compound, space group, case, method, volume [Å³ per atom], measured
β-MoO3, -, -, DFT (PBEsol), 13.4, MoO3 (Pnma): volume = 12.69 Å³/atom (diffraction)
Al2Li2SiGe, #115, -, DFT-LDA, 16.8, -
SnTi2O6, #162, -, r2SCAN meta-GGA, 10.8, -
B2AsP, #115, -, mBEEF, 12.5, -
Hf2Sn3S10, P-3m1, -, DFT-LDA, 21.0, -
TiAuZnGa, Pmmm, -, SG4, 15.3, -
Zn2Ru3Si, #65, -, DFT (PBEsol), 12.9, -
NaHSe, #160, -, DFT (PBEsol), 18.9, -
TaSn, I4/mmm, -, r2SCAN meta-GGA, 22.4, -
Ga4Pb3SrO10, #1, -, SevenNet-0 (machine-learned potential), 14.1, -
Ni2PtSi4, #166, -, BLYP, 14.7, -
CuAu-type GaCuSe2, -, -, HSE06 hybrid DFT, 22.1, "GaCuSe2 (I-42d): volume = 21.76 Å³/atom (293 K, diffraction)"
wurtzite InAs, -, -3% biaxial strain in the (0001) plane, r2SCAN+D4, 27.0, unstrained InAs (F-43m): volume = 27.79 Å³/atom (diffraction)
Ca3PbSe4, Pmmm, -, r2SCAN meta-GGA, 27.1, -
Ga2NbSn3N2, #156, -, r2SCAN meta-GGA, 19.4, -
Ni2FeTe4, #12, +3% biaxial strain in the (001) plane, HSE06 hybrid DFT, 20.5, -
PtScMg, #63, -3% biaxial strain in the (001) plane, BEEF-vdW, 18.6, -
TiAgNaRb2Se4, #21, -, r2SCAN+D3(BJ)-ATM, 30.8, -
hexagonal LiO, #194, -0.5% uniaxial strain along [11-20], WC, 8.1, unstrained LiO (P63/mmc): volume = 8.37 Å³/atom (diffraction)
Hg2STe, #115, +3% biaxial strain in the (001) plane, CHGNet 0.3.0 (machine-learned potential), 31.7, -
TiSnS2Se2, Pm, at 6 GPa, r2SCAN+D3(BJ), 20.2, -
WDyO4, #65, -, PET-OMat-S (machine-learned potential), 13.6, -
GaInV10, #12, +2% biaxial strain in the (100) plane, PET-OMAD-S (machine-learned potential), 13.9, -
FrBrCl, C2/m, at 1 GPa, PET-MAD-S 1.6+D3(BJ) (machine-learned potential), 37.7, -
Cu2SiO4, #122, +0.8% biaxial strain in the (001) plane, HSE03, 11.3, -
Sc3AuIn2Al3, P-62m, -, DFT (PBEsol), 19.4, -
TeS2, #166, +3.6% uniaxial strain along [11-20], PET-OMat-S+D3(BJ) (machine-learned potential), 24.6, -
CoMnZrGe, #216, -1.5% biaxial strain in the (001) plane, HSE06 hybrid DFT, 13.1, -
TaK3Te4, #217, -, vdW-DF-C09, 36.3, -
SrZrO3, Pnma, -, DFT-LDA, 13.4, volume = 13.79 Å³/atom (diffraction)
Pt3Cu, P63/mmc, -, WC, 14.4, -
Sn2GeSi, #115, at 8 GPa, DFT (PBEsol), 24.9, -